{"formula": "Mg5N2Te2", "sg": "Pbam", "case": "(010) surface", "xc": "r2SCAN+rVV10", "specific surface energy [J/m²]": 0.72}
{"formula": "La16TbIr15O48", "sg": "P-1", "xc": "r2SCAN", "incompressibility [GPa]": 197}
{"formula": "orthorhombic GaAl₂Sb₃", "sg": "Imm2", "xc": "HSE06 with spin-orbit coupling", "Eg,dir − Eg (HSE06+SOC) [eV]": 0.15, "decrease in the HSE06 bandgap on including SOC [eV]": 0.21}
{"formula": "monoclinic Ag₄V₂O₇", "sg": "C2/c", "xc": "HSE06", "calculated minimum direct energy gap [eV]": 2.87, "calculated fundamental gap including spin–orbit effects [eV]": 2.63}
{"formula": "BiO2", "sg": "C2/c", "xc": "r2SCAN+rVV10", "crystallographic density Dx [g/cm3]": 9.54, "E_compound − E_competing phases [meV/atom]": -13, "cohesion energy [eV per atom]": 3.92}
{"formula": "triclinic Li₁₁GaMo₆O₂₄", "sg": "P1", "xc": "HSE06", "cell volume per atom [A^3/atom]": 13.9}
{"formula": "triclinic KHTe₂O₆F₂", "sg": "P1", "xc": "r2SCAN+rVV10", "cell volume per atom [A^3/atom]": 15.3}
{"formula": "monoclinic Li₄BaSrCaSi₂N₆", "sg": "C2", "xc": "an estimate of Ce³⁺'s light (PBEsol ΔSCF and a learned potential's force constants)", "predicted Stokes shift ΔS of the Ce³⁺ activator [eV]": 0.29, "estimated PL linewidth of each Ce(III) doublet component at T = 300 K [meV]": 223}
{"formula": "La4GeV3O16", "sg": "C222", "xc": "r2SCAN+U", "E_form [eV per atom]": -3.02}
{"formula": "rhombohedral Be₄BO₄N", "sg": "R3m", "xc": "r2SCAN", "E_form [eV per atom]": -2.58}
{"formula": "rhombohedral Li₂Mg₃HfW₂O₁₂", "sg": "R3", "xc": "r2SCAN+U", "net magnetic moment μ [Bohr magnetons per atom]": 0.00}
{"formula": "Nd28C2O41", "sg": "P-1", "case": "neutral Nd vacancy, Nd-rich", "xc": "r2SCAN", "formation energy [eV]": 6.97}
{"formula": "monoclinic Ta₃GeSi₅", "sg": "C2", "xc": "r2SCAN", "E_form [eV per atom]": -0.40}
{"formula": "orthorhombic KYCdTe₃", "sg": "Cmcm", "xc": "HSE06", "net magnetic moment μ [Bohr magnetons per atom]": 0.00}
{"formula": "triclinic Li₆Bi₈O₂₂(O₂)", "sg": "P-1", "xc": "r2SCAN+rVV10", "cell volume per atom [A^3/atom]": 12.9}
{"formula": "epsilon-Cu₃Sb", "xc": "r2SCAN", "remark": "with most of the surface rearranged", "average surface energy of the equilibrium crystal shape [J/m²]": 0.44, "surface area fraction of the dominant form on the equilibrium crystal shape [%]": 38, "ECS flatness": 1.32, "crystal elongation from the Wulff construction": 1.27, "sphericity of the equilibrium crystal shape": 0.88, "ΔEf (5 nm particle) [eV per atom]": 0.156}
{"formula": "cubic Cu₄TiTe₄", "sg": "P-43m", "xc": "r2SCANh", "calculated VBM–CBM gap [eV]": 1.67}
{"formula": "rhombohedral BiBO₃", "sg": "R-3", "xc": "r2SCAN", "E_form [eV per atom]": -1.83}
{"formula": "orthorhombic ZrGe", "sg": "Cmcm", "case": "(010)-oriented surface", "xc": "r2SCAN", "work function φ [eV]": 4.38}
{"formula": "orthorhombic HgInPSe", "sg": "Pmn2₁", "xc": "HSE06", "calculated minimum direct energy gap [eV]": 0.66, "calculated fundamental gap including spin–orbit effects [eV]": 0.60}
{"formula": "rhombohedral MgHf₄C₃N₂", "sg": "R-3m", "xc": "r2SCAN", "cell volume per atom [A^3/atom]": 12.0}
{"formula": "Hf9Ta7N24", "sg": "C2", "xc": "r2SCAN", "shear modulus [GPa]": 122, "Young modulus [GPa]": 316}
{"formula": "orthorhombic LiHf₂N₃", "sg": "Immm", "case": "(011)-oriented surface", "xc": "r2SCAN", "specific surface energy [J/m²]": 1.40}
{"formula": "WAlGe", "sg": "Fdd2", "case": "(110) surface", "xc": "r2SCAN", "specific surface energy [J/m²]": 1.92}